BaB2O4 (R3c): theory against experiment

C11: expt.: 123.8 GPa (β, single crystal, 298 K) | calculated: DFT-r2SCAN 132 GPa
C44: expt.: 7.8 GPa (β, single crystal, 298 K) | calculated: DFT-r2SCAN 2 GPa
Lattice constant c: expt.: 12.717 Å (β, single crystal); 12.657 Å (163 K, diffraction); 12.729 Å (β, X-ray diffraction) | calculated: DFT-r2SCAN 12.71 Å
Bulk modulus: expt.: 60.6 GPa (β) | calculated: DFT-r2SCAN 56 GPa
Poisson's ratio: expt.: 0.41 (β) | calculated: DFT-r2SCAN 0.4
C13: expt.: 49.4 GPa (β, single crystal, 298 K) | calculated: DFT-r2SCAN 27.7 GPa